DFT results

PET-OMat-S (machine-learned potential) predicts that orthorhombic Mg3SSe2 (Immm, No. 71) (biaxial ε∥ = -1%, (001) plane) has an energy relative to the unstrained cell of 1.719 meV/atom and a mean in-plane stress, positive in tension of -1.415 GPa.
DFT (LDA) predicts that hexagonal TiS (P-6m2, No. 187) (+1.5% [1-100]/[0001] shear strain) has a density of states within about 0.2 eV of the Fermi level of 0.196 states/eV per atom, a mean Fermi velocity of 2.240 10⁵ m/s, an energy relative to the unstrained cell of 1.670 meV/atom and a shear stress of 2.554 GPa.
PET-OMAD-S (machine-learned potential) predicts that monoclinic HgCdSTe (Cm, No. 8) (+2.4% [010]/[001] shear strain) (remark: without LO-TO splitting) has a highest zone-center phonon frequency of 273 cm-1.
DFT-r2SCAN gives rhombohedral In4ZnN4S (R3m, No. 160) (biaxial ε∥ = +2%, (0001) plane) a lowest optical phonon at the zone centre (negative if imaginary) of 44.94 cm⁻¹.
vdW-DF-C09 gives Ge8SiC (Imm2) (-2.4% biaxial strain in the (001) plane) a density of states within about 0.2 eV of the Fermi level of 0.098 states/eV per atom, an energy relative to the unstrained cell of 10.45 meV/atom and a mean in-plane stress, positive in tension of -3.531 GPa.
DFT-HSE06 gives tetragonal Mg2Be2SeTe3 (P-4m2, No. 115) (same cell size and shape as Be2Mg2STe3) a calculated smallest direct gap of 2.710 eV.
DFT-r2SCAN gives trigonal RuSeF (P3m1, No. 156) (same cell size and shape as RuSF) a largest spin moment on one atom of 0.863 μB.
DFT-HSE06 predicts that ZnS (P3m1) (+1% biaxial strain in the (11-20) plane) has a calculated band gap of 3.31 eV. When unstrained ZnS (β, F-43m) is measured, the band gap is 3.66 eV.
DFT-r2SCAN gives Ag2GeSiS4 (Fmm2) a density of 4.290 g/cm³, a mean distance to the nearest neighbour of 2.276 Å, a lattice constant a of 7.046 Å, a lattice constant b of 8.782 Å, a lattice constant c of 11.13 Å and a mean distance from the S site to its 4 nearest neighbours of 2.467 Å.
MACE-MPA-0 (machine-learned potential) predicts that ZrTa2W3 (P2/m) (remark: without LO-TO splitting) has a highest zone-center phonon frequency of 187 cm-1.
DFT-PBEsol predicts that tetragonal Al2GeTe (I-42d, No. 122) (+0.75% [100]/[001] shear strain) has an energy relative to the unstrained cell of 0.170 meV/atom and a shear stress of 0.273 GPa.
DFT-HSE06 predicts that V2PdCu (P4/mmm) (on the lattice of V2NiCu) has a density of states within about 0.2 eV of the Fermi level of 0.620 states/eV per atom and a mean Fermi velocity of 4.448 10⁵ m/s.
WC gives monoclinic GaBP2 (Cm, No. 8) a mean electron effective mass of 0.39 m_e.
DD-r²SCANH gives tetragonal PtTl2IBr5 (I4mm, No. 107) a calculated band gap of 2.08 eV.
HLE17 predicts that orthorhombic AlInO3 (Pmn21, No. 31) has a mean electron effective mass of 0.45 m_e.
DFT-PBEsol gives tetragonal GaCaBa (P4/nmm, No. 129) a volume of 33.9 Å³/atom.
PBEsol+U predicts that ScSi2 (P6/mmm) has a density of states within about 0.2 eV of the Fermi level of 0.582 states/eV per atom and a mean Fermi velocity of 6.084 10⁵ m/s.
LAK gives tetragonal AlB2N3 (I-4m2, No. 119) (under 4.5 GPa) a volume of 7.3 Å³/atom.
PET-OMat-S (machine-learned potential) predicts that tetragonal NiPtIrTa (I-4m2, No. 119) has a lowest optical phonon at the zone centre (negative if imaginary) of 107.4 cm⁻¹.
DFT-r2SCAN predicts that Ti4NiAg (P4/mmm) has a lattice constant a of 2.966 Å, a lattice constant c of 10.77 Å, a density of 6.276 g/cm³, a mean distance to the nearest neighbour of 2.714 Å and a mean distance from Ag to its 14 nearest neighbours of 3.056 Å.
DFT-PBEsol predicts that orthorhombic AgLi3Ba4As4 (Imm2, No. 44) (remark: doubtful) has a mean electronic relative permittivity of 10.54 and a long-wavelength refractive index (mean over directions) of 3.246.
DFT-PBEsol predicts that NbO (Pm-3m) (+3% biaxial strain in the (110) plane, other dimensions held) has a lowest optical phonon at the zone centre (negative if imaginary) of 128.6 cm⁻¹.
TM predicts that tetragonal AlZn2LiO4 (I-42m, No. 121) has a calculated smallest direct gap of 2.446 eV.
DFT-r2SCAN gives CuNbO3 (C2/m) (+2.4% biaxial strain in the (001) plane) a lattice constant a of 9.772 Å, a lattice constant b of 8.754 Å, a lattice constant c of 6.697 Å, a density of 4.740 g/cm³, a mean distance to the nearest neighbour of 1.839 Å and a shortest distance from O to its first shell of neighbours of 1.780 Å. Experimentally, CuNbO3 (C2/m) has a = 9.499, b = 8.439, c = 6.768 Å (powder X-ray diffraction, on the paper's own axes).